Simulation summary

Compound, Symmetry, Case, Method, Remark, Result, expt.
BaMgSi(010), #62, thickness t = 7.1 Å, PBEsol+D3, -, surface energy σ 1.05 J/m^2, -
Y₄AgSeS₂, #10, -, DFT-r2SCAN, -, cell parameter a 6.958 angstrom; b lattice parameter 3.963 angstrom; length of lattice vector c 7.050 angstrom, -
Co3TlInO8, Cm, -, DFT-r2SCAN, -, incompressibility 180 GPa, -
CsPbInBr₄Cl₂, #5, -, SevenNet-l3i5 (machine-learned potential), -, incompressibility 9 GPa, -
Ca₅Ga₂N₄, #14, "magnesium replacing calcium (site 3 of 3), 1 of 20 replaced", vdW-DF2, doubtful: it includes the strain energy of another functional's geometry, energy of substitution 0.81 eV, -
HfTiMo2W2O18, I4mm, -, PET-OMat-S (machine-learned potential), doubtful: the cell and its end members may not have kept one structure, mixing enthalpy with respect to P4mm TiMoWO₉ and P4mm HfMoWO₉ -6.867 meV/atom, -
ScZrAl, I4mm, "Hf substituting for Zr, 1 in 9", DFT-PBEsol, -, energy of substitution 0.08 eV, -
AgAuN₂O₆, #3, -, MACE-MPA-0+D3(BJ) (machine-learned potential), -, average volume per atom 14.2 A^3/atom, -
Ba₅Sr₂Ca₅, #12, "potassium replacing strontium, 1 of 6 replaced", EV93, -, electronic density of states near the Fermi level (within about 0.4 eV) 1.485 states/eV per atom, -
ScMn₆Sn₆, #191, -, BEEF-vdW, "doubtful: the average over energy may be far from the value at the Fermi level itself, and can even change the other way", electronic density of states near the Fermi level (within about 0.4 eV) 0.559 states/eV per atom; degree of spin polarisation around EF -13.46 %, -
BaAu₂GaAl(100), #119, thickness t = 4.5 Å, DFT-r2SCAN, -, vacuum work function 3.35 eV, -
PrMo2Si2C, P4/mmm, -, DFT-PBEsol, -, average volume per atom 15.8 A^3/atom, "volume = 16.01 Å³/atom (295 K, diffraction)"